{"formula": "Cr5In3O12", "sg": "I2_13", "xc": "r²SCAN+U, averaged at 300 K", "average hole effective mass [m_e]": 24.36}
{"formula": "MoWS4", "sg": "P-6m2", "xc": "r²SCAN+D4, averaged at 300 K", "average hole effective mass [m_e]": 0.74}
{"formula": "ZnIn2Se2S2", "sg": "C2", "xc": "r²SCAN, averaged at 300 K", "average hole effective mass [m_e]": 0.51}
{"formula": "Ga3Hg2Ag3Se8", "sg": "P2", "xc": "r²SCAN+rVV10, averaged at 300 K", "average hole effective mass [m_e]": 1.24}
{"formula": "TlCs2SbI6", "sg": "Fm-3m", "xc": "r²SCAN, averaged at 300 K", "average hole effective mass [m_e]": 0.14}
{"formula": "VIn3Se4", "sg": "I-43m", "xc": "r²SCAN, averaged at 300 K", "average hole effective mass [m_e]": 2.017}
{"formula": "stannite Cu2ZnSiTe4", "sg": "I-42m", "xc": "a calculation of effective masses (r²SCAN on HSE06's structure, without spin-orbit coupling)", "average hole effective mass [m_e]": 0.455, "electron DOS mass [m_e]": 0.384, "electron effective mass in the lightest direction [m_e]": 0.21, "m*e along the heaviest axis [m_e]": 0.29, "CB to CB+1 separation ΔE at the CBM k-point [eV]": 1.09, "hole density-of-states effective mass [m_e]": 1.005}
{"formula": "AuLiC2", "sg": "P-6m2", "xc": "r²SCAN+D4, averaged at 300 K", "average hole effective mass [m_e]": 1.07}
{"formula": "SrLiAs", "sg": "Pnma", "xc": "r²SCAN+rVV10, averaged at 300 K", "average hole effective mass [m_e]": 0.48}
{"formula": "VTl3O4", "sg": "Imm2", "xc": "r²SCAN+rVV10, averaged at 300 K", "average hole effective mass [m_e]": 0.89}
{"formula": "Ga2Mn2O7", "sg": "Fd-3m", "xc": "r²SCAN+U, averaged at 300 K", "average hole effective mass [m_e]": 1.63}
{"formula": "YCsTe2", "sg": "P3m1", "xc": "r²SCAN+rVV10, averaged at 300 K", "average hole effective mass [m_e]": 0.66}
{"formula": "Bi2IBr", "sg": "C2/m", "xc": "r²SCAN+rVV10, averaged at 300 K", "average hole effective mass [m_e]": 0.65}
{"formula": "IrTe6I3", "sg": "R-3c", "xc": "r²SCAN+D4, averaged at 300 K", "average hole effective mass [m_e]": 0.48}
{"formula": "Ca2SBr2", "sg": "R-3m", "xc": "r²SCAN+rVV10, averaged at 300 K", "average hole effective mass [m_e]": 1.19}
{"formula": "CaGeAsBr3", "sg": "P3m1", "xc": "r²SCAN+rVV10, averaged at 300 K", "average hole effective mass [m_e]": 0.85}
{"formula": "Mn2MgAs2", "sg": "P-3m1", "xc": "r²SCAN, averaged at 300 K", "average hole effective mass [m_e]": 0.68}
{"formula": "beta-InSe", "sg": "P63/mmc", "xc": "r²SCAN, averaged at 300 K", "average hole effective mass [m_e]": 0.30, "experiment": "InSe (γ, R3m): hole mass 0.17 m_e (along c, photoluminescence)"}
{"formula": "ZnLi4TeO6", "sg": "C2", "xc": "r²SCAN, averaged at 300 K", "average hole effective mass [m_e]": 2.91}
{"formula": "ZnGaBO4", "sg": "I-4", "xc": "a calculation of effective masses (r²SCAN on HSE06's structure, without spin-orbit coupling)", "average hole effective mass [m_e]": 2.76, "electron DOS mass [m_e]": 0.38, "electron effective mass in the lightest direction [m_e]": 0.38, "m*e along the heaviest axis [m_e]": 0.39, "CB to CB+1 separation ΔE at the CBM k-point [eV]": 4.29, "hole density-of-states effective mass [m_e]": 4.30}
{"formula": "SnSe", "sg": "Pmn21", "xc": "r²SCAN, averaged at 300 K", "average hole effective mass [m_e]": 0.64, "experiment": "SnSe (Pnma): hole mass 0.35 m_e (photoemission)"}
{"formula": "NbCu3Se2S2", "sg": "Cmm2", "xc": "a calculation of effective masses (r²SCAN on HSE06's structure, without spin-orbit coupling)", "average hole effective mass [m_e]": 0.94, "electron DOS mass [m_e]": 2.16, "electron effective mass in the lightest direction [m_e]": 1.07, "m*e along the heaviest axis [m_e]": 1.30, "CB to CB+1 separation ΔE at the CBM k-point [eV]": 0.74, "hole density-of-states effective mass [m_e]": 1.31}
{"formula": "paratellurite (TeO2)", "xc": "a calculation of effective masses (r²SCAN on HSE06's structure, without spin-orbit coupling)", "average hole effective mass [m_e]": 2.819, "electron DOS mass [m_e]": 2.642, "electron effective mass in the lightest direction [m_e]": 0.992, "m*e along the heaviest axis [m_e]": 1.271, "CB to CB+1 separation ΔE at the CBM k-point [eV]": 1.14, "hole density-of-states effective mass [m_e]": 7.104}
{"formula": "MgZnSi2O6", "sg": "Pbcn", "xc": "r²SCAN, averaged at 300 K", "average hole effective mass [m_e]": 10.88}